Calculations on monoclinic cadmium zinc telluride (Cd2ZnTe3) in C2, #5 with r²SCAN+rVV10 yield a computed Kane energy of the transition across the least direct gap of 12.91 eV and a computed height of the onset of absorption above the band gap of 0.07 eV.
Calculations on hexagonal lanthanum rhenium iodide (La2Re2I) in P63/mmc, #194 with r²SCAN+rVV10 yield a density of 9.05 g/cm³, an energy above competing phases of -55 meV/atom, a cohesive energy of 5.75 eV/atom and a states at Fermi level of 0.66 per eV per atom.
Calculations on rhombohedral ErOBr in R-3m, #166 with r²SCAN+rVV10 yield an energy of formation of -3.31 eV per atom.
With r²SCAN+rVV10, we obtain for NaCuCO3 in Pnma a computed Kane energy of the transition across the least direct gap of 0.00 eV.
Calculations on tetragonal Ba2InO3Cl in P4/nmm, #129 with the Bethe-Salpeter equation (on r²SCAN's bands) yield a total oscillator strength of the first bright exciton of 1.17 per nm³, a height of the lowest singlet exciton above the lowest triplet of 57.9 meV, a best-polarised oscillator strength of the first bright exciton of 1.8 per nm³, a binding energy of the lowest singlet exciton by the Bethe-Salpeter equation of 0.392 eV, a height of the first bright exciton above the lowest singlet of 17 meV and a separation of the lowest singlet from the first that isn't dark of 17 meV.
Measurements on CsAgCdS2 (alloy, I4/mmm) find a band gap of 2.42 eV (diffuse reflectance). Calculations on CsAgCdS2 in Cmme with r²SCAN+rVV10 yield a computed band gap of 2.38 eV.
With an independent-particle absorption spectrum (r²SCAN, shifted to HSE06's gap), we obtain for orthorhombic CsMoAsO6 in Ima2, #46 a birefringence at 589 nm of 0.116, a refractive index at 589 nm of 2.29 and a computed height of the onset of absorption above the band gap of 0.03 eV.
Calculations on monoclinic titanium niobium selenide (TiNbSe4) in P2/m, #10 with r²SCAN, from the optical spectrum yield a plasma energy of the free electrons of 3.22 eV.
Calculations on CoPS3 in C2/m with r²SCAN yield a density of 3.11 g/cm³, an energy above competing phases of 35 meV/atom and a cohesive energy of 3.76 eV/atom.
With r²SCAN, we obtain for orthorhombic Pa-Ru-Ga compound PaRuGa2 in Cmcm, #63 a net moment of 0.00 μB per atom.
Calculations on rhombohedral aluminum protactinium molybdenum oxide (AlPaMoO7) in R3m, #160 with r²SCAN yield a density of 3.46 g/cm³ and a cohesive energy of 6.47 eV/atom.
Calculations on monoclinic barium calcium arsenide (Ba2Ca2As) in C2/m, #12 with r²SCAN yield a net moment of 0.20 μB per atom.
Calculations on orthorhombic rubidium zirconium sulfide (Rb2ZrS3) in Cmcm, #63 (gap: HSE06, wavelength: 589, thickness: 500) with r²SCAN+rVV10 yield a computed Kane energy of the transition across the least direct gap of 0.77 eV.
Calculations on Cs2HgS2 in I4/mmm with r²SCAN+rVV10 yield a net moment of 0.00 μB per atom.
Measurements on Li3PO4 (Pnma) find an optical gap of 8.37 eV (single crystal, 78 K, optical absorption edge at K = 100 cm-1). Calculations on β-lithium orthophosphate in Pmn21, #31 with HSE yield a computed least direct gap of 8.21 eV.
Calculations on rhombohedral K2Zn(SeO3)2 in R-3m, #166 with r²SCAN yield an electronic permittivity of 3.11.
With r²SCAN, averaged at 300 K, we obtain for Li3MnCuAs2 in P63mc a mean hole mass of 0.32 mₑ.
With r²SCAN+rVV10, we obtain for trigonal calcium oxide (Ca3O2) in P-3m1, #164 a plasmonic quality −ε1/ε2 at 633 nm of 0.00, a reflectance at 633 nm of 29 %, a transmittance of daylight through a film 10 nm thick of 84 % and a contrast of the reflectance between polarisations at 633 nm of 12 points.
With r²SCAN with independent particles and r²SCAN's gap, where absorption reaches 1 per μm, we obtain for orthorhombic sodium nickel selenide (Na2NiSe2) in Cmc21, #36 (gap: own, wavelength: 589, thickness: 500) (remark: by direct transitions alone, 0.42 eV above the indirect gap) a photon energy at which absorption reaches 1 per μm of 1.11 eV.
With phonons alone in PBEsol, at 300 K, we obtain for tetragonal TiGePo in P4/nmm, #129 a mean free path of electrons at 300 K of 12.7 nm.
Calculations on monoclinic lithium cobalt aluminum oxide (Li2CoAlO4) in C2/m, #12 with r²SCAN+U yield a net moment of 0.00 μB per atom.
In experiments on BiAsO4 (I41/a), the density is 7.64 g/cm³ (tetrarooseveltite, scheelite type, from X-ray cell). With HSE, we obtain for scheelite-type bismuth orthoarsenate a computed least direct gap of 4.59 eV, a density of 7.63 g/cm³ and an energy above competing phases of 17 meV/atom.
Experiment gives KSbS2 (C2/c) a band gap of 1.67 eV (polycrystal, 300 K, database entry flagged as not calculated). With an optimally tuned hybrid with spin-orbit coupling, we obtain for monoclinic KSbS2 in C2/c, #15 a computed band gap of 2.58 eV.
With r²SCAN, we obtain for cubic Mo-Ni-Ga compound Mo2Ni3Ga8 in I-43d, #220 a root-mean-square Fermi velocity of 1.53 10⁵ m/s.
Calculations on rhombohedral K4HI3 in R3m, #160 with r²SCAN yield a net moment of 0.00 μB per atom.
Calculations on CrB-type strontium monogermanide with r²SCAN yield a phonon-limited resistivity at 300 K along the best direction in r2SCAN of 22.10 μΩ cm, a ratio of the highest to the lowest resistivity by direction in r2SCAN of 4.7, a phonon-limited resistivity at 77 K by Ziman's formula in r2SCAN of 6.45 μΩ cm, a rise of the phonon-limited resistivity with temperature at 300 K in r2SCAN of 0.353 % per K, a Drude lifetime of the electrons at 300 K in r2SCAN of 19.7 fs and a plasma energy in r2SCAN of 2.61 eV.
When K2Pd(CN)4 (P21/c) is measured, the volume is 20.44 Å³/atom (diffraction). Calculations on K2Pd(CN)4 in C2/m with HSE yield a volume of 21.5 Å³ per atom.
With an optimally tuned hybrid (PBE-based), we obtain for Cs3Bi2Cl9 in P-3m1 a tuned share of exact exchange at short range of 39.6 % and a spread of the Wannier function that it's tuned on of 2.12 Å².
With r²SCAN, we obtain for δ-Pd2Al3 a width of the hyperbolic range of photon energy of 0.00 eV, a chroma C* of 14, a lightness L* of 78, a redness a* of -1, a yellowness b* of 14 and a least plasma energy over polarisations of 5.02 eV.
Calculations on ilmenite-type magnesium metastannate with r²SCAN yield an electronic permittivity by r2SCAN of 3.57.
Calculations on titanium(IV) oxide(B) (temperature: 300) with r²SCAN yield a lattice thermal conductivity in its best direction at 300 K by the Boltzmann equation in r2SCAN of 10.79 W/(m K), a mean lattice thermal conductivity with one isotope of each element at 300 K by the Boltzmann equation in r2SCAN of 8.69 W/(m K), a share of the heat-carrying phonons' scattering that is by four-phonon collisions at 300 K by the Boltzmann equation in r2SCAN of 8 % and a free path beyond which half of the heat is carried at 300 K by the Boltzmann equation in r2SCAN of 47.7 nm.
Calculations on monoclinic vanadium dioxide fluoride in Cc, #9 with r²SCAN yield an electronic permittivity by r2SCAN of 4.79.